crystal  symmetry  functional  remark  ΔEf [eV atom⁻¹]  experimental value
Cs₂PbF₆  P-3m1  SevenNet-0 (machine-learned potential)  -  -2.4  -
NbRuRhPt  Pmmm  PET-OMat-S (machine-learned potential)  -  -0.5  -
Pb₄SeTe₃  Pmmm  r2SCAN  -  -0.5  -
Ba₄SSe₃  R-3m  r2SCAN  -  -2.4  -
TiCo₃Zn₂  P4/mmm  LDA  doubtful: it includes the strain energy of another functional's geometry  -0.3  -
MgCu₃B  Pm-3m  PBEsol  -  0.1  -
HfCo₂Ag  P4/mmm  PET-OMat-S (machine-learned potential)  -  -0.1  -
Ti₂TeSe₅  Pm  HSE06+D3(BJ)  -  -0.9  -
SnSc₄Te₇  P-3m1  vdW-DF2  -  -1.0  -
NaRhO₂  R3m  HSE06  -  -1.3  -
VPb₂I₆  C2/m  r2SCAN+rVV10  -  -1.0  -
TaTiSiC₃  P3m1  PET-OMat-S (machine-learned potential)  -  -0.1  -
La₄N₂O₃  C2/m  r2SCAN+D3(BJ)-ATM  doubtful: it includes the strain energy of another functional's geometry  -2.7  -
Hf₂TiMnAl₃  P6mm  r2SCAN+rVV10  doubtful  -0.4  -
IrPtNi₂Ge₂  P4mm  HSE06  doubtful: it includes the strain energy of another functional's geometry  -0.4  -
Mg₂AsH  R-3m  PET-MAD-S 1.6+D3(BJ) (machine-learned potential)  -  -0.5  -
HfV3S6  R-3  PBEsol  -  -1.0  -
Ba₂AgCuAs₂  P-6m2  PBEsol  -  -0.8  -
BaSrTa₂O₆  P4/mmm  r2SCAN  -  -3.1  -
CdV₂O₄  Fd-3m  r2SCAN  not the ground state  -2.2  -
Mg₂Si₂PSbAs₂  C2  PBEsol  -  -0.2  -
LaRh₂ZnIn₂  Cccm  r2SCAN+SOC  -  -0.6  -
Zn₂OS  I-42d  r2SCAN  -  -1.3  -
RbKHgTe  F-43m  r2SCAN  -  -0.9  -
CsRbWF6  P3m1  LDA  doubtful: it includes the strain energy of another functional's geometry  -2.7  -
LaIrGe  P6₃/mmc  PBEsol  -  -0.8  -
CaZn₂Ge₂  C2/m  HSE06  doubtful: it includes the strain energy of another functional's geometry  -0.3  -
Zn₂HgSTe₂  Imm2  PBEsol  -  -0.4  -
silver indium telluride  R3m  revTPSS  doubtful: it includes the strain energy of another functional's geometry  -0.1  AgInTe2 (I-42d): formation enthalpy -115 kJ/mol, or -0.298 eV per atom (at 298 K, by electromotive force measurements)
Li₂ZnGeSe₄  I-42m  TM  doubtful: it includes the strain energy of another functional's geometry  -0.8  -
BeZn2Te3  Imm2  PBEsol  -  -0.4  -
PtAlSn  F-43m  PBEsol  -  -0.7  -